Benchmark for Na2PtC2 (P-3m1)

Lattice constant a: calculated: r2SCAN 4.481 Å; PBEsol 4.504 Å; PBE 4.566 Å | measured: 4.503 Å (powder)
Highest zone-center phonon (calculated without LO-TO splitting): calculated: r²SCAN+rVV10 1858 cm⁻¹; r2SCAN 1854 cm⁻¹ | measured: 1845 cm⁻¹ (powder, Raman)
Lattice constant c: calculated: r2SCAN 5.185 Å; PBE 5.205 Å; PBEsol 5.17 Å | measured: 5.205 Å (powder)